DFT results

| formula | space group | system | method | calculated band gap [eV] | lab value |
|---|---|---|---|---|---|
| Zn3STe2 | I-4m2 | - | LDA | 0.92 | - |
| rock-salt SrSe | Fm-3m, no. 225 | - | HSE06@PBE | 3.06 | band gap 3.81 eV (NaCl structure, 2 K, indirect, X-Gamma) |
| zinc-blende GaAs | F-43m | +2.4% uniaxial strain along [110] | vdW-DF-cx | 0.19 | unstrained GaAs (cubic, F-43m): band gap 1.42 eV (direct) |
| BeO | P42/mnm | - | GW (G₀W₀@PBE) | 10.00 | BeO (P63mc): band gap 10.6 eV |
| Cu2Ge | P4/nmm, no. 129 | on the lattice of Cu2Sb | PBE | 0.00 | - |
| Li2CN2 | I4/mmm, no. 139 | +3.6% shear strain between [100] and [001] | PBEsol | 3.65 | - |
| B1 RbCl | - | at 1 GPa | HSE06@PBE | 6.52 | RbCl (Fm-3m) at ambient pressure: band gap 8.3 eV |
| B3 AlP | - | - | HSE06 | 2.29 | band gap 2.45 eV (300 K, indirect) |
| rock-salt SrS | - | at 4 GPa | PBE | 2.41 | SrS (rock salt, Fm-3m) at ambient pressure: band gap 4.3 eV (indirect) |
| CdZnSe2 | R3m, no. 160 | - | optB88-vdW | 0.47 | CdZnSe2 (alloy, F-43m): band gap 2.1 eV (experimental value quoted from Adachi's 2009 compilation) |
| B1 KBr | - | - | HSE06 | 5.55 | band gap 7.4 eV (rock salt, mostly low-temperature values) |
| LiBSiO4 | I-4 | -0.8% biaxial strain in the (001) plane | HSE06@PBE | 8.54 | - |
| K2PtBr4 | P4/mmm, no. 123 | -2% biaxial strain in the (001) plane | PBEsol | 1.37 | - |
| HfTiC2 | P4/mmm, no. 123 | - | PBEsol | 0.00 | - |
| CdCN2 | R-3m, no. 166 | at 10 GPa | HSE06@PBE | 3.51 | - |
| Li3Al2 | R-3m, no. 166 | - | PBE | 0.00 | - |